HSE06 hybrid DFT predicts that Li2PbGeS3Se (Cmc2_1, No. 36) (Cm ordering, 39% unlike pairs) has an energy relative to the Cm order with 50% unlike pairs of 1.307 meV/atom.
DFT (PBEsol) gives ordered Ga2Te0.5Se2.5 (C2, No. 5) an energy of formation of -0.4 eV per atom.
HSE06+D3(BJ) gives wurtzite cadmium(II) selenide (P6_3mc, No. 186) a theoretical band gap of 1.7 eV. Experiment gives it a band gap of 1.74 eV (α, 298 K).
DFT-LDA predicts that Co2FePd (P4/nmm, No. 129) (remark: doubtful) has a magnetocrystalline anisotropy (positive for an easy axis) of -0.064 meV/atom and a magnetocrystalline anisotropy per volume (positive for an easy axis) of -0.891 MJ/m³.
PET-OMat-S (machine-learned potential) predicts that Nb8Co4SnSb3 (Cm, No. 8) has a shear modulus (Hill average) of 52.07 GPa, a Young's modulus (Hill average) of 139.8 GPa, a Poisson's ratio (Hill average) of 0.343, a longitudinal speed of sound in a polycrystal of 5.044 km/s, a transverse speed of sound in a polycrystal of 2.467 km/s and an elastic Debye temperature of 316.3 K.
SG4 gives In5N3As2 (C2, No. 5) an energy of formation of 0.1 eV per atom.
PBEsol+U+SOC gives anti-ThCr2Si2-type Gd2BiO2 a density of states within about 0.2 eV of the Fermi level of 0.136 states/eV per atom, a largest spin moment on one atom of 6.817 μB and a largest orbital moment on one atom, in size of 0.008 μB.
HSE06 hybrid DFT predicts that ordered Sr2InZn3Sn1.5Ge2.5 (Fmm2, No. 42) ((001) biaxial strain, ε_∥ = +1.5%, ε_⊥ = 0) has a theoretical band gap of 0.0 eV.
PET-MAD-S 1.6 (machine-learned potential) predicts that Sr4N2FCl (R-3m, No. 166) has a volume of 21 Å³ per atom.
HSE06 hybrid DFT predicts that Mg2Zn3Te2O3 (P1, No. 1) has a density of 5.217 g/cm³, a mean distance to the nearest neighbour of 2.124 Å, a lattice constant a of 5.292 Å, a lattice constant b of 6.253 Å, a lattice constant c of 6.328 Å and a mean distance from the Te site to its 4 nearest neighbours of 2.670 Å.
r2SCAN+D3(BJ) gives Cl (Cmce) an energy relative to the P21/c structure of -10.97 meV/atom.
optB88-vdW predicts that C10H5ClO3 (P-1) (at 2 GPa) (remark: doubtful) has a hole mass (harmonic mean over directions) of 7.538 m_e.
r2SCAN meta-GGA gives Ga6AlInAs7Sb (Cm) (-1.5% uniaxial strain along [001], other dimensions held) a hole mass (harmonic mean over directions) of 0.159 m_e, an energy relative to the unstrained cell of 2.376 meV/atom and a uniaxial stress, positive in tension of -1.995 GPa.
PBEsol+DMFT predicts that Mg2MnSe3 (Imm2, No. 44) has a largest lasting moment of a d shell in the paramagnet of 4.806 μB and a largest instantaneous moment of a d shell of 4.826 μB.
DFT (PBEsol) gives HfMgTi2As2 (I4mm, No. 107) an energy of formation of -0.7 eV per atom.
r2SCAN meta-GGA predicts that Y2Ag4In3 (P-3m1, No. 164) has a theoretical band gap of 0.0 eV.
r2SCAN+rVV10 gives SrYAgSe3 (Cmcm, No. 63) ((100) biaxial strain, ε_∥ = +1.5%, ε_⊥ = 0) a theoretical smallest direct gap of 1.954 eV.
PET-OMat-S (machine-learned potential) predicts that A15 Cr3Ir ((001) biaxial strain, ε_∥ = +3%, ε_⊥ = 0) has an energy relative to the unstrained cell of 33.59 meV/atom and a mean in-plane stress, positive in tension of 12.19 GPa.
r2SCAN meta-GGA gives manganese monoxide (Cm, No. 8) a shortest distance from O to its first shell of neighbours of 2.025 Å and a longest distance from O to its first shell of neighbours of 2.036 Å.
DFT (PBEsol) gives Ni6Al (R-3) a volume of 11 Å³ per atom.
BEEF-vdW predicts that SiSe (Cmc21) has a volume of 27 Å³ per atom.
MACE-MPA-0 (machine-learned potential) gives AuAg4CuSn4 (Pm, No. 6) ((001)-plane biaxial strain: +2%) a volume of 22 Å³ per atom.
r2SCAN meta-GGA gives copper(II) oxide (P4_2/mmc, No. 131) a volume of 11 Å³ per atom. As measured, CuO (C2/c) has a volume of 10.11 Å³/atom (diffraction).
DFT (PBEsol) gives Pd8AgGe2 (C2/m) an energy of formation of -0.3 eV per atom.
DFT (PBEsol) gives Cu2FeAl (Fm-3m) (remark: not the ground state) a volume of 12 Å³ per atom.
r2SCAN meta-GGA predicts that Y4AuCd (P4/mmm) has an elastic constant C33 of 66.69 GPa, an elastic constant C44 of 35.81 GPa, a Poisson's ratio (Hill average) of 0.307, a longitudinal speed of sound in a polycrystal of 3.661 km/s, a transverse speed of sound in a polycrystal of 1.931 km/s and an elastic Debye temperature of 211.8 K.
r2SCAN meta-GGA gives In3AsSb2 (Cm, No. 8) (remark: doubtful: it includes the strain energy of another functional's geometry) an energy of formation of 0.0 eV per atom.
HSE06 hybrid DFT gives Al2B4PAs5 (Cm, No. 8) a theoretical smallest direct gap of 1.389 eV.
HSE06 hybrid DFT predicts that β-manganese(IV) oxide (P4_2/mnm, No. 136) ((001)-plane biaxial strain: -0.75%) has a net moment of 0.0 μB per atom.
r2SCAN meta-GGA predicts that Ni3Au3Sn2 (Pm, No. 6) ((001)-plane biaxial strain: +1.6%) (remark: doubtful: the cells may differ in a second way, such as a distortion that only some of them made, so their differences needn't come from the stated change) has a density of states within about 0.2 eV of the Fermi level of 0.499 states/eV per atom, an energy relative to the unstrained cell of 0.142 meV/atom and a mean in-plane stress, positive in tension of -0.399 GPa.
HSE06 hybrid DFT gives Ca2PdAu3Cd2 (P3m1, No. 156) a volume of 22 Å³ per atom.
r2SCAN meta-GGA gives MnIr2Ge (Fm-3m, No. 225) (keeping the ZnIr2Ge lattice) a density of states within about 0.2 eV of the Fermi level of 0.297 states/eV per atom, a mean Fermi velocity of 5.222 10⁵ m/s, a spin polarisation near the Fermi level of 96.46 % and a largest spin moment on one atom of 3.726 μB.